MACE-MPA-0 (machine-learned potential) run on tetragonal Ru2Ni (space group I4/mmm) finished: G_VRH = 130.8 GPa, VRH Young's modulus = 334.4 GPa, elastic modulus C11 = 448.0 GPa, elastic modulus C12 = 124.9 GPa, elastic modulus C13 = 188.4 GPa, elastic modulus C33 = 359.8 GPa
SevenNet-0 (machine-learned potential) run on Sc2ZnGeO6 (space group R-3) finished: G_VRH = 61.22 GPa, VRH Young's modulus = 160.1 GPa, elastic modulus C11 = 263.4 GPa, elastic modulus C12 = 138.6 GPa, elastic modulus C13 = 67.29 GPa, elastic modulus C33 = 205.2 GPa
PET-MAD-S 1.6 (machine-learned potential) run on cubic Sc2GeSe4 (space group Fd-3m) finished: G_VRH = 12.47 GPa, VRH Young's modulus = 34.68 GPa, elastic modulus C11 = 73.99 GPa, elastic modulus C12 = 42.25 GPa, elastic modulus C44 = 10.61 GPa, Poisson's ratio (Voigt–Reuss–Hill average) = 0.391
DFT-r2SCAN run on La2Sr2S3OCl2 (space group Pm) finished: G_VRH = 6.24 GPa, VRH Young's modulus = 16.37 GPa, Poisson's ratio (Voigt–Reuss–Hill average) = 0.312, polycrystalline P-wave velocity = 2.824 km/s, transverse acoustic velocity vT in polycrystalline form = 1.477 km/s
PET-OMat-S (machine-learned potential) run on rhombohedral CaGeTe2 (space group R-3m) finished: G_VRH = 28.83 GPa, VRH Young's modulus = 70.43 GPa, elastic modulus C11 = 73.96 GPa, elastic modulus C12 = 19.05 GPa, elastic modulus C13 = 28.91 GPa, elastic modulus C33 = 79.11 GPa
PET-MAD-S 1.6 (machine-learned potential) run on Sr2N2F (space group C2/c) finished: G_VRH = 27.20 GPa, VRH Young's modulus = 69.58 GPa, Poisson's ratio (Voigt–Reuss–Hill average) = 0.279, polycrystalline P-wave velocity = 4.647 km/s, transverse acoustic velocity vT in polycrystalline form = 2.574 km/s, elastic Debye temperature θD = 325.9 K
PET-MAD-S 1.6 (machine-learned potential) run on trigonal NaCaLaCl6 (space group P3) finished: G_VRH = 19.24 GPa, VRH Young's modulus = 49.99 GPa, elastic modulus C11 = 61.96 GPa, elastic modulus C12 = 25.95 GPa, elastic modulus C13 = 33.74 GPa, elastic modulus C33 = 63.72 GPa
DFT-r2SCAN run on cubic Ba2CaSeO6 (space group Fm-3m) finished: G_VRH = 75.50 GPa, VRH Young's modulus = 188.5 GPa, elastic modulus C11 = 233.7 GPa, elastic modulus C12 = 70.48 GPa, elastic modulus C44 = 71.69 GPa
SevenNet-l3i5 (machine-learned potential) run on orthorhombic InGa2Zn (space group Pmmm) (remark: doubtful: it relaxed to a cell whose proportions differ from the given one's by over 8%) finished: G_VRH = 4.40 GPa, VRH Young's modulus = 12.79 GPa, Poisson's ratio (Voigt–Reuss–Hill average) = 0.455, polycrystalline P-wave velocity = 2.845 km/s, transverse acoustic velocity vT in polycrystalline form = 0.821 km/s, elastic Debye temperature θD = 102.1 K
PET-OMAD-S (machine-learned potential) run on rhombohedral vanadium aluminum carbide (space group R-3m) finished: G_VRH = 74.15 GPa, VRH Young's modulus = 192.9 GPa, energy relative to the P63/mmc phase = 49.41 meV atom⁻¹, Poisson's ratio (Voigt–Reuss–Hill average) = 0.301, polycrystalline P-wave velocity = 7.249 km/s, transverse acoustic velocity vT in polycrystalline form = 3.868 km/s; vs measured: V2AlC (211 MAX phase, P63/mmc): Poisson's ratio = 0.2; V2AlC (P63/mmc): shear modulus = 116 GPa (polycrystal, ultrasonic speeds of sound), Young's modulus = 277 GPa (polycrystal, sound velocity), longitudinal speed of sound = 7.989 km/s (polycrystal, ultrasonic speeds of sound), transverse speed of sound = 4.913 km/s (polycrystal, ultrasonic speeds of sound)
PET-MAD-S 1.6 (machine-learned potential) run on rhombohedral Sc4Zn3Mg (space group R-3m) finished: G_VRH = 40.33 GPa, VRH Young's modulus = 100.5 GPa, elastic modulus C11 = 128.6 GPa, elastic modulus C12 = 42.63 GPa, elastic modulus C13 = 27.96 GPa, elastic modulus C33 = 140.1 GPa
PET-OMAD-S (machine-learned potential) run on cubic Sn3Pb (space group Pm-3m) finished: G_VRH = 5.43 GPa, VRH Young's modulus = 15.72 GPa, highest zone-center phonon frequency of the computed cell = 88.99 cm⁻¹, mixing enthalpy (reference states: Pb and Sn, both in space group Fm-3m) = 4.834 meV atom⁻¹, Poisson's ratio (Voigt–Reuss–Hill average) = 0.448